## SnGeSSe3, sheet
PW91 results
remark: doubtful
E_vac − E_VBM: 6.07 eV

## InTe (C2/m), (001)-plane biaxial strain: -3%
DFT (LDA) results
remark: doubtful: the gap is so narrow that the bands may be crossed or inverted
calculated band gap Eg: 0.08 eV
measured: unstrained InTe (I4/mcm): band gap 0.22 eV (polycrystal, optical absorption)

## Cd8SSe4Te3 (P3m1), -1% biaxial strain in the (0001) plane
Stillinger-Weber (force field) results
cell volume per atom: 29.1 Å³ per atom

## BaSnS2 (P2_1/c), (010)-plane biaxial strain: +1%
PET-OMat-S (machine-learned potential) results
E_strained − E_unstrained: 1.416 meV atom⁻¹
average in-plane stress (tensile positive): 0.704 GPa

## HfWO4 (C2/m)
DFT (PBE) results
formation energy per atom: -2.48 eV atom⁻¹

## Zr2Ni (I4/mcm), at 4 GPa
DFT (PBEsol) results
average DOS within approximately ±0.2 eV of the Fermi level: 0.988 states/eV per atom
melting point: 1369 K
measured: Zr2Ni (CuAl2 type (C16), I4/mcm) at ambient pressure: melting point 1440 K

## CoNiSi4 (R-3m), (0001)-plane biaxial strain: -0.8%
DFT (PBEsol) results
lattice strain perpendicular to the (0001) planes: 0.523 %

## PtCo2Si3 (P4/mmm)
DFT (PBE) results
magnetic moment per atom: 0.14 Bohr magnetons per atom

## CuSb4AlTe8 (C2/m), -2% [010] uniaxial strain
rev-vdW-DF2 results
unit-cell edge length a: 27.10 Å
lattice constant b: 4.154 Å
lattice constant c: 7.343 Å
mass per unit volume: 6.452 g/cm3
average nearest-neighbor distance: 2.909 Å
smallest first-neighbour distance of antimony: 2.925 Å

## MgAlGaO4 (Imma)
DFT (PBEsol) results
cell volume per atom: 10.0 Å³ per atom

## Sr7CaTi8O24 (Pm-3m), (111)-plane biaxial strain: -1%
PET-OMat-S (machine-learned potential) results
E_strained − E_unstrained: 2.654 meV atom⁻¹
average in-plane stress (tensile positive): -3.541 GPa

## KLiNb2O6 (R32)
DFT (LDA) results
remark: doubtful: it includes the strain energy of another functional's geometry
formation energy per atom: -2.92 eV atom⁻¹

## BiInO3 (C2/m)
PBE0@PBE results
calculated band gap Eg: 3.37 eV

## TiIr2NbO8 (Cmmm)
DFT (PBE) results
average DOS within approximately ±0.4 eV of the Fermi level: 0.348 states/eV per atom

## La3ScC (Pm-3m)
PET-MAD-S 1.6 (machine-learned potential) results
cell volume per atom: 29.4 Å³ per atom

## LiV2O4 (Fd-3m), -3% uniaxial strain along [001]
DFT (LDA) results
calculated band gap Eg: 0.00 eV

## Fe6PdPt (P4/mmm)
DFT (PBEsol) results
magnetic moment per atom: 2.07 Bohr magnetons per atom

## HfMoPt8 (P-1), +1.2% [001] uniaxial strain
vdW-DF results
cell volume per atom: 16.7 Å³ per atom

## CuAlSn2O6 (R3)
MACE-MPA-0 (machine-learned potential) results
cell volume per atom: 11.3 Å³ per atom

## GeSiO4 (Cmmm), on the lattice of HfSiO4
DFT (r2SCAN) results
calculated band gap Eg: 1.34 eV

## TlBr, 2D sheet
DFT (PBE) results
average nearest-neighbor distance: 3.143 Å
thickness between the outermost atoms: 3.316 Å
unit-cell edge length a: 4.740 Å
avg. NN distance at the Tl site (5 neighbors): 3.314 Å

## TiW (Cmmm), (010)-plane biaxial strain: +1%
PET-OMAD-S (machine-learned potential) results
E_strained − E_unstrained: 1.922 meV atom⁻¹
average in-plane stress (tensile positive): 1.933 GPa

## W3MoTeSe7 (Pm), (001)-plane biaxial strain: +1.5%
MACE-MPA-0+D3(BJ) (machine-learned potential) results
E_strained − E_unstrained: 6.232 meV atom⁻¹
average in-plane stress (tensile positive): 3.057 GPa

## Mn2Ga2O5 (Ima2)
PBE+U results
magnetic moment per atom: 0.00 Bohr magnetons per atom

## Ta2CoCu (Amm2)
PET-OMat-S (machine-learned potential) results
remark: doubtful: it relaxed to a cell whose proportions differ from the given one's by over 8%
lowest zone-centre optic mode frequency (negative when imaginary): 87.00 cm-1

## MgZnSi2N4 (P2_1), -0.8% [100] uniaxial strain
PBE+D3 results
me*: 0.36 m₀

## CuInSiO4 (I2_12_12_1), under an applied pressure of 3 GPa
DFT (PBEsol) results
remark: doubtful: it relaxed to a cell whose proportions differ from the given one's by over 8%
average DOS within approximately ±0.4 eV of the Fermi level: 0.373 states/eV per atom

## zinc-blende GaN (F-43m), +1.5% [111] uniaxial strain
DFT (PBE) results
cell volume per atom: 11.9 Å³ per atom
measured: unstrained GaN (P63mc): volume 11.52 Å³/atom (diffraction)

## BiSbO4 (Cmmm), (001)-plane biaxial strain: +0.8%
r2SCAN+SOC results
directional harmonic mean hole mass ⟨1/mh*⟩⁻¹: 0.705 m₀

## SrPbHf2O6 (P4/mmm)
DFT (PBEsol) results
remark: doubtful
directional harmonic mean hole mass ⟨1/mh*⟩⁻¹: 1.528 m₀

## MoNbTi2O8 (C2/m), -1% biaxial strain in the (010) plane
DFT (PBEsol) results
magnetic moment per atom: 0.17 Bohr magnetons per atom

## Sr3MnV2O9 (P1)
PBE+U results
cell volume per atom: 12.8 Å³ per atom